{"compound": "MnGaSn", "space_group": "I4mm", "method": "HSE06", "V/N [Å³ per atom]": 20.1}
{"compound": "ordered In0.5Ga0.5As0.25Sb0.75", "space_group": "Pm", "method": "PET-OMat-S (machine-learned potential)", "V/N [Å³ per atom]": 31.5}
{"compound": "Hf2BC", "space_group": "Amm2", "method": "PBEsol", "V/N [Å³ per atom]": 11.9}
{"compound": "Mg5Li", "space_group": "P-62m", "method": "LDA", "V/N [Å³ per atom]": 21.0}
{"compound": "Ti-Pd-Ni-Al compound Ti2PdNi3Al2", "space_group": "P-4m2", "method": "SCAN+rVV10", "V/N [Å³ per atom]": 12.9}
{"compound": "ordered Hf0.5Zr0.5RuSb", "space_group": "P-4m2", "method": "vdW-DF2", "V/N [Å³ per atom]": 22.8}
{"compound": "CdZn3Se3Te", "space_group": "R3m", "method": "PBEsol", "V/N [Å³ per atom]": 25.1}
{"compound": "ordered MgS0.8Se0.2", "space_group": "I4/mmm", "method": "r2SCAN+rVV10", "V/N [Å³ per atom]": 18.0}
{"compound": "GeS2 (germanium disulfide)", "space_group": "I-42d", "system": "at p = 4 GPa", "experiment": "GeS2 (I-42d) at ambient pressure: volume = 22.88 Å³/atom (diffraction)", "method": "BEEF-vdW", "V/N [Å³ per atom]": 21.6}
{"compound": "B2NAs", "space_group": "Pmn21", "method": "PET-OMAD-S (machine-learned potential)", "V/N [Å³ per atom]": 9.4}
{"compound": "hafnium nickel silicide HfNi2Si2", "space_group": "I4/mmm", "system": "at p = 15 GPa", "method": "HSEsol", "V/N [Å³ per atom]": 12.2}
{"compound": "Sr3N2 (strontium nitride)", "space_group": "R-3c", "method": "MS1", "V/N [Å³ per atom]": 22.9}
{"compound": "ordered CsVBr2.5Cl0.5", "space_group": "Amm2", "method": "PET-OMat-S (machine-learned potential)", "remark": "not the ground state", "V/N [Å³ per atom]": 33.6}
{"compound": "ordered Ge0.625Sn0.375", "space_group": "R3m", "method": "HSE06", "V/N [Å³ per atom]": 27.4}
{"compound": "cobalt silicide Co3Si", "space_group": "P63/mmc", "method": "HSE06", "V/N [Å³ per atom]": 10.0}
{"compound": "strontium magnesium selenide SrMg2Se3", "space_group": "Immm", "method": "r2SCAN+D3(BJ)", "V/N [Å³ per atom]": 23.6}
{"compound": "magnesium niobium oxide MgNb2O5", "space_group": "Cmcm", "method": "SevenNet-l3i5 (machine-learned potential)", "V/N [Å³ per atom]": 12.7}
{"compound": "Sr-Zn-Ag compound SrZnAg", "space_group": "P-6m2", "method": "PET-OMat-S (machine-learned potential)", "V/N [Å³ per atom]": 26.6}
{"compound": "barium aluminum telluride BaAl2Te4", "space_group": "Cccm", "experiment": "BaAl2Te4 (P4/nbm): volume = 34.77 Å³/atom (diffraction)", "method": "HSE06", "V/N [Å³ per atom]": 36.0}
{"compound": "CdBe3Se3Te", "space_group": "R3m", "method": "r2SCAN", "V/N [Å³ per atom]": 21.3}
{"compound": "Cd2BeS2Te", "space_group": "I-4m2", "method": "LDA", "V/N [Å³ per atom]": 22.6}
{"compound": "calcium gold oxide CaAuO2", "space_group": "C2/m", "method": "AM05", "V/N [Å³ per atom]": 13.9}
{"compound": "titanium tantalum molybdenum germanide Ti6TaMoGe4", "space_group": "C2/m", "method": "PBEsol", "V/N [Å³ per atom]": 15.4}
{"compound": "SnGe4C", "space_group": "I-4m2", "method": "HSE06", "V/N [Å³ per atom]": 20.5}
{"compound": "ordered Cd0.75Zn0.25S", "space_group": "R3m", "method": "MACE-MPA-0 (machine-learned potential)", "V/N [Å³ per atom]": 24.7}
{"compound": "BiSbSTe2", "space_group": "C2/m", "method": "rVV10", "V/N [Å³ per atom]": 32.4}
{"compound": "AlHCl", "space_group": "I4/mmm", "method": "WC", "V/N [Å³ per atom]": 22.4}
{"compound": "ordered Si0.5Ge0.5", "space_group": "Fmmm", "system": "biaxial ε∥ = -1.5%, (001) plane", "method": "Tersoff (force field)", "V/N [Å³ per atom]": 22.2}
{"compound": "CuAl2Se3I", "space_group": "Cm", "system": "at 8 GPa", "method": "r2SCAN", "V/N [Å³ per atom]": 22.2}
{"compound": "gold aluminum selenide AuAlSe2", "space_group": "C2/m", "method": "PBEsol", "V/N [Å³ per atom]": 22.6}
{"compound": "Ta-Mo compound TaMo2", "space_group": "Fd-3m", "method": "HSE06", "V/N [Å³ per atom]": 16.8}
{"compound": "ordered Ge0.5Si0.5C", "space_group": "P-4m2", "system": "biaxial ε∥ = +1.2%, (001) plane", "method": "TM", "V/N [Å³ per atom]": 11.2}